Computed values

CsRb3Ge2Cl6Br2 in Amm2 was studied in HSE06, where its volume equals 34.2 Å³ per atom.
Within PBEsol, Cs2CdNiF6 in Fm-3m, No. 225 (remark: not the ground state) is found to have a volume of 15.8 Å³ per atom.
Ga2Al3P5 in Cm was studied in LDA, where its volume equals 20.1 Å³ per atom.
Within PBEsol, In3Te2S2 in P-1 is found to have a volume of 25.9 Å³ per atom.
Within PBEsol, Cd4ZnSe3S2 in C2, No. 5 is found to have a volume of 25.5 Å³ per atom.
CaV2O6 in C2/c was studied in CHGNet 0.3.0 (machine-learned potential), where its volume equals 17.0 Å³ per atom.
MgCu5 in R32 was studied in r2SCAN+rVV10, where its volume equals 12.2 Å³ per atom.
CaInO2Cl in C2/m, No. 12 was studied in r²SCAN, where its volume equals 18.2 Å³ per atom.
In experiments on KHoS2 (R-3m), the volume is 25.39 Å³/atom (303 K, diffraction). KHoS2 in R-3m, No. 166 was studied in PET-OMat-S (machine-learned potential) (remark: not the ground state), where its volume equals 25.9 Å³ per atom.
Within PBEsol, Sc8Si4TeSe3 in R-3m, No. 166 is found to have a volume of 20.4 Å³ per atom.
Within HSE06, CdZn3Se3Te in R3m, No. 160 is found to have a volume of 26.0 Å³ per atom.
CoRuP2 in P2_1/m, No. 11 was studied in r²SCAN, where its volume equals 12.5 Å³ per atom.
In the lab, AgCl (Fm-3m) shows a volume of 21.33 Å³/atom (diffraction). Within LDA, AgCl in P42/mnm is found to have a volume of 25.1 Å³ per atom.
Within AM05, BaSr2SnO in P4/mmm is found to have a volume of 28.6 Å³ per atom.
TaNbC2 in P4/nmm was studied in PBEsol, where its volume equals 11.0 Å³ per atom.
Within SCAN+rVV10, CrS2 in P-3m1 is found to have a volume of 16.1 Å³ per atom.